DFT results

K₂AgSb [R3m] by HSE06 hybrid DFT -> calculated smallest direct gap 0.57 eV
HoCuSnCl₆ [P3] by HSE06 hybrid DFT (remark: 4f levels left out) -> calculated smallest direct gap 4.34 eV
RaBaNi₂O₆ [P-6m2] by r2SCAN meta-GGA -> calculated smallest direct gap 1.65 eV
Ge₂SiO₄(BO₃) [P1] by HSE06 hybrid DFT -> calculated smallest direct gap 5.22 eV
SrCS₃ [R3c] by HSE06 hybrid DFT -> calculated smallest direct gap 2.03 eV
Ba2TeO5 [P4/mmm] by HSE06 hybrid DFT -> calculated smallest direct gap 3.88 eV, ρ 5.64 g cm⁻³, E_compound − E_competing phases 15 meV/atom
indium telluride chloride [Pnnm] by HSE06+D3 -> calculated smallest direct gap 2.62 eV, ρ 5.02 g cm⁻³, E_compound − E_competing phases -4 meV/atom
K₂RuPbH₆ [Fm-3m] by r2SCAN+rVV10 -> calculated smallest direct gap 1.14 eV
lead(II) oxide [I4/mmm] by HSE06 hybrid DFT -> calculated smallest direct gap 2.87 eV, ρ 6.34 g cm⁻³, E_compound − E_competing phases 12 meV/atom [expt.: PbO (P4/nmm): smallest direct gap 2.84 eV (300 K, optical absorption); PbO (phase not stated): density 9.53 g/cm³ (specific gravity; yellow lead oxide, sold as litharge)]
vacancy-ordered double perovskite rubidium hexabromoplatinate by HSE06 hybrid DFT -> calculated smallest direct gap 2.23 eV
CaHfO3 [Cmcm] by HSE06 hybrid DFT -> calculated smallest direct gap 4.88 eV
silica [I4/mcm] by HSE06 hybrid DFT -> calculated smallest direct gap 7.41 eV [expt.: SiO2 (P42/mnm): optical gap 8.75 eV (single crystal, 290 K, optical absorption threshold)]
ordered CsTe₀.₅Se₁.₅ [Cm] by HSE06 hybrid DFT -> calculated smallest direct gap 2.79 eV
RbKPdTe₂ [Imm2] by HSE06 hybrid DFT -> calculated smallest direct gap 2.00 eV
potassium tin tribromide [R-3] by HSE06 hybrid DFT -> calculated smallest direct gap 3.83 eV
In₃SeS₂ [Cm] by HSE06 hybrid DFT -> calculated smallest direct gap 1.50 eV